Calculated properties

## Cs2RbAsF6 (Fm-3m)
r²SCAN results
lattice constant a: 9.431 Å
ρ: 4.278 g/cm^3
mean nearest-neighbor separation: 2.375 Å

## Ba3CaSe4 (Cmmm)
HSE results
lattice constant a: 9.163 Å
lattice parameter b: 12.95 Å
lattice parameter c: 4.580 Å
ρ: 4.693 g/cm^3
mean nearest-neighbor separation: 3.184 Å
mean nearest-neighbour (NN) distance of barium for a coordination number of 6: 3.276 Å

## EuGe2-type BaSi2
r²SCAN results
lattice constant a: 4.057 Å
lattice parameter c: 5.380 Å
ρ: 4.190 g/cm^3
mean nearest-neighbor separation: 2.733 Å
shortest Ba–neighbor distance in the first coordination shell: 3.313 Å
d_max from Ba to its first coordination shell: 3.313 Å
experimental value: a = 4.061, c = 5.293 Å (polycrystal, powder XRD), density = 4.26 g/cm³ (high-pressure form, EuGe2 type)

## In4As3Sb (P-4m2)
r²SCAN results
lattice constant a: 4.404 Å
lattice parameter c: 12.43 Å
ρ: 5.550 g/cm^3
mean nearest-neighbor separation: 2.679 Å

## HgO2 (Pa-3), at 10 GPa
r²SCAN results
lattice constant a: 5.345 Å
ρ: 10.12 g/cm^3
mean nearest-neighbor separation: 1.748 Å
shortest O–neighbor distance in the first coordination shell: 1.457 Å
d_max from O to its first coordination shell: 1.457 Å
relative volume variation: -7.622 %

## BaLaS2F (P4/nmm)
HSE results
lattice constant a: 4.216 Å
lattice parameter c: 14.69 Å
ρ: 4.571 g/cm^3
mean nearest-neighbor separation: 2.691 Å

## Ca4La4IrRu (I4/mmm)
r²SCAN results
lattice constant a: 7.862 Å
lattice parameter c: 11.84 Å
ρ: 4.580 g/cm^3
mean nearest-neighbor separation: 3.026 Å
shortest Ru–neighbor distance in the first coordination shell: 2.743 Å
d_max from Ru to its first coordination shell: 2.985 Å

## orthorhombic AgCNS (Pnnm), under biaxial strain of -3% in the (001) plane
r²SCAN results
lattice constant a: 6.735 Å
lattice parameter b: 10.92 Å
lattice parameter c: 4.356 Å
ρ: 3.442 g/cm^3
mean nearest-neighbor separation: 1.544 Å
shortest Ag–neighbor distance in the first coordination shell: 2.196 Å
experimental value: AgCNS (Pnnm): a = 7.043, b = 11.219, c = 4.083 Å (diffraction, on the paper's own axes); unstrained AgCNS (C2/c): density = 3.746 g/cm³

## 2H-WTe2 (P6_3/mmc), -1.6% [0001] uniaxial strain
r2SCAN+rVV10 results
lattice constant a: 3.543 Å
lattice parameter c: 13.99 Å
ρ: 9.587 g/cm^3
mean nearest-neighbor separation: 2.722 Å
shortest Te–neighbor distance in the first coordination shell: 2.722 Å
d_max from Te to its first coordination shell: 2.722 Å
experimental value: unstrained WTe2 (Pmn21): density = 9.4 g/cm³

## InAl3P2Sb2 (P3m1)
r²SCAN results
lattice constant a: 4.182 Å
lattice parameter c: 13.81 Å
ρ: 3.979 g/cm^3
mean nearest-neighbor separation: 2.519 Å

## Cu3Au-type PtCu3
r²SCAN results
lattice constant a: 3.684 Å
ρ: 12.81 g/cm^3
mean nearest-neighbor separation: 2.605 Å
shortest Pt–neighbor distance in the first coordination shell: 2.605 Å
d_max from Pt to its first coordination shell: 2.605 Å
experimental value: a = 3.717 Å (cubic)

## TaNbP2 (Pmm2), under biaxial strain of -0.75% in the (010) plane
r²SCAN results
lattice constant a: 3.306 Å
lattice parameter b: 3.351 Å
lattice parameter c: 11.34 Å
ρ: 8.874 g/cm^3
mean nearest-neighbor separation: 2.523 Å
shortest Ta–neighbor distance in the first coordination shell: 2.514 Å

## CaMg2Sb2 (P-3m1), under biaxial strain of +1% in the (0001) plane
GGA-PBEsol results
lattice constant a: 4.689 Å
lattice parameter c: 7.414 Å
ρ: 3.907 g/cm^3
mean nearest-neighbor separation: 2.939 Å
shortest Sb–neighbor distance in the first coordination shell: 2.862 Å
d_max from Sb to its first coordination shell: 3.245 Å
experimental value: unstrained CaMg2Sb2 (Al2CaSi2 type, P-3m1): density = 3.95 g/cm³ (direct density measurement); unstrained CaMg2Sb2 (CaAl2Si2 type, trigonal, P-3m1): a = 4.66, c = 7.58 Å (literature diffraction)

## Ca3As2P (P-62m), -1.5% [0001] uniaxial strain
r²SCAN results
lattice constant a: 7.801 Å
lattice parameter c: 5.760 Å
ρ: 3.294 g/cm^3
mean nearest-neighbor separation: 2.699 Å
shortest As–neighbor distance in the first coordination shell: 2.538 Å
d_max from As to its first coordination shell: 2.538 Å

## 2H-SiC (P6_3mc), +1% [11-20] uniaxial strain
r²SCAN results
lattice constant a: 3.078 Å
lattice parameter c: 5.044 Å
ρ: 3.199 g/cm^3
mean nearest-neighbor separation: 1.884 Å
shortest Si–neighbor distance in the first coordination shell: 1.884 Å
d_max from Si to its first coordination shell: 1.898 Å
experimental value: unstrained SiC (α (2H), P63mc): density = 3.18 g/cm³ (single crystal, whiskers); unstrained SiC (α, wurtzite, P63mc): a = 3.081, c = 5.039 Å

## Mg3AuN (Pm-3m)
r²SCAN results
lattice constant a: 4.229 Å
ρ: 6.234 g/cm^3
mean nearest-neighbor separation: 2.290 Å

## In3GaSe2S2 (R3m), pressurized to 6 GPa
r2SCAN+D3(BJ) results
lattice constant a: 3.753 Å
lattice parameter c: 46.01 Å
ρ: 5.649 g/cm^3
mean nearest-neighbor separation: 2.488 Å
shortest Ga–neighbor distance in the first coordination shell: 2.436 Å
d_max from Ga to its first coordination shell: 2.550 Å

## Hf2ZrS2Se4 (P3m1)
r2SCAN+D3(BJ) results
lattice constant a: 3.723 Å
lattice parameter c: 18.27 Å
ρ: 6.273 g/cm^3
mean nearest-neighbor separation: 2.618 Å

## PbSnS2 (R-3m)
r²SCAN results
lattice constant a: 4.168 Å
lattice parameter c: 40.85 Å
ρ: 6.322 g/cm^3
mean nearest-neighbor separation: 2.937 Å
experimental value: PbSnS2 (teallite, Pnma): density = 6.501 g/cm³

## HgZnS2 (Pna2_1), under biaxial strain of -1% in the (001) plane
HSE results
lattice constant a: 6.845 Å
lattice parameter b: 7.938 Å
lattice parameter c: 6.606 Å
ρ: 6.108 g/cm^3
mean nearest-neighbor separation: 2.391 Å
shortest Zn–neighbor distance in the first coordination shell: 2.337 Å

## beta-Ga2O3 (C2/m), under biaxial strain of +2% in the (001) plane
r²SCAN results
lattice constant a: 12.50 Å
lattice parameter b: 3.100 Å
lattice parameter c: 5.749 Å
ρ: 5.763 g/cm^3
mean nearest-neighbor separation: 1.871 Å
shortest O–neighbor distance in the first coordination shell: 1.836 Å
experimental value: Ga2O3 (C2/m): a = 4.982, c = 13.433 Å (298 K, on the paper's own axes); unstrained Ga2O3 (beta, C2/m): density = 5.88 g/cm³

## Mg2Cd2ZnTe5 (I-4m2)
r²SCAN results
lattice constant a: 4.545 Å
lattice parameter c: 32.24 Å
ρ: 4.870 g/cm^3
mean nearest-neighbor separation: 2.772 Å

## rocksalt HfN (Fm-3m), under biaxial strain of +2% in the (111) plane
r²SCAN results
lattice constant a: 4.562 Å
ρ: 13.48 g/cm^3
mean nearest-neighbor separation: 2.281 Å
shortest Hf–neighbor distance in the first coordination shell: 2.281 Å
d_max from Hf to its first coordination shell: 2.281 Å
strain perpendicular to the (111) plane: -1.604 %
experimental value: unstrained HfN (Fm-3m): density = 14 g/cm³; unstrained HfN (fcc, Fm-3m): a = 4.518 Å

## Al3P2As (P3m1), under biaxial strain of +1.5% in the (0001) plane
r²SCAN results
lattice constant a: 3.975 Å
lattice parameter c: 9.527 Å
ρ: 2.774 g/cm^3
mean nearest-neighbor separation: 2.391 Å
shortest Al–neighbor distance in the first coordination shell: 2.371 Å
d_max from Al to its first coordination shell: 2.456 Å